Simulation summary

tetragonal VHf2NbO8 [I-4, No. 82]; PBEsol; formation energy: -2.99 eV per atom
GdNiGa2Al2 [Cmcm]; PBE+U; formation energy: -0.56 eV per atom
monoclinic Sc2AlBN4 [Pm, No. 6]; MS2 (remark: doubtful: it includes the strain energy of another functional's geometry); formation energy: -1.27 eV per atom
tetragonal MoCrNi2 [P4/mmm, No. 123]; SevenNet-0 (machine-learned potential); formation energy: -0.05 eV per atom
MoReS4, freestanding sheet; PBE (remark: doubtful: it includes the strain energy of another functional's geometry); formation energy: -0.59 eV per atom
trigonal InBiSe [P3m1, No. 156]; PBE (remark: doubtful: it includes the strain energy of another functional's geometry); formation energy: -0.13 eV per atom
hexagonal CaHfAu10 [P6/mmm, No. 191]; revTPSS (remark: doubtful: it includes the strain energy of another functional's geometry); formation energy: -0.11 eV per atom
tetragonal LaFeAl2O6 [I-42m, No. 121]; WC (remark: not the ground state; doubtful: it includes the strain energy of another functional's geometry); formation energy: -2.80 eV per atom
rhombohedral RuPtNi2 [R-3m, No. 166]; PET-OMat-S (machine-learned potential); formation energy: 0.04 eV per atom
trigonal FeMn2 [P-3m1, No. 164]; rVV10 (remark: doubtful); formation energy: 0.07 eV per atom
monoclinic Ti2ZrMoC4 [C2/m, No. 12]; PBE (remark: doubtful: it includes the strain energy of another functional's geometry); formation energy: -0.68 eV per atom
monoclinic Pd2HgCoO4 [C2/m, No. 12]; WC (remark: doubtful: it includes the strain energy of another functional's geometry); formation energy: -0.47 eV per atom
monoclinic NaCoTi3O8 [Cm, No. 8]; PBE+U; formation energy: -2.90 eV per atom
monoclinic Y6ScGaN8 [P2/m, No. 10]; LAK (remark: doubtful: it includes the strain energy of another functional's geometry); formation energy: -1.62 eV per atom
C14 Laves phase TiFe2 [P6_3/mmc, No. 194]; PBEsol; formation energy: -0.34 eV per atom [measured: formation enthalpy = -81.6 kJ/mol (at 298 K, by solution calorimetry)]
L12 LuPd3; r2SCAN (remark: doubtful: it includes the strain energy of another functional's geometry); formation energy: -0.92 eV per atom
Pb6S5Se [P-6m2]; PW91; formation energy: -0.61 eV per atom
murdochite-type Ni6MnO8; SCAN (remark: not the ground state; doubtful: it includes the strain energy of another functional's geometry); formation energy: -1.47 eV per atom
orthorhombic Ti3SnO4 [Imm2, No. 44]; r2SCAN (remark: doubtful: it includes the strain energy of another functional's geometry); formation energy: -2.28 eV per atom
monoclinic Ta2PSbS2 [Cm, No. 8]; PBE; formation energy: -0.61 eV per atom
orthorhombic In2B3As5 [Imm2, No. 44]; PBEsol; formation energy: 0.15 eV per atom
orthorhombic AsTaO4 [Cmmm, No. 65]; SevenNet-l3i5 (machine-learned potential); formation energy: -1.93 eV per atom
trigonal HgZnSSe [P3m1, No. 156]; MACE-MPA-0 (machine-learned potential); formation energy: -0.41 eV per atom
rock-salt TaC [Fm-3m, No. 225]; PET-OMat-S (machine-learned potential); formation energy: -0.64 eV per atom [measured: formation enthalpy = -144.7 kJ/mol (298 K)]
HfZrTi2Si8 [C222]; PBEsol; formation energy: -0.62 eV per atom
trigonal NaGe2 [P-3m1, No. 164]; PBEsol; formation energy: -0.04 eV per atom
hexagonal GaTe; MACE-MPA-0 (machine-learned potential) (remark: doubtful: it includes the strain energy of another functional's geometry); formation energy: -0.39 eV per atom [measured: GaTe (C2/m): formation enthalpy = -78 kJ/mol (298 K, calorimetry)]
tetragonal Sr2ZrTiO6 [P4mm, No. 99]; SevenNet-0 (machine-learned potential); formation energy: -3.19 eV per atom
cubic Cr6GaAl [Pm-3, No. 200]; PBEsol; formation energy: -0.08 eV per atom
orthorhombic HfNiSi2 [Pmn2_1, No. 31]; LDA (remark: doubtful: it includes the strain energy of another functional's geometry); formation energy: -0.66 eV per atom
trigonal Ga2AlPAs2 [P3m1, No. 156]; r2SCAN; formation energy: -0.54 eV per atom
tetragonal MgGa2O4 [I4/mmm, No. 139]; PBE; formation energy: -1.25 eV per atom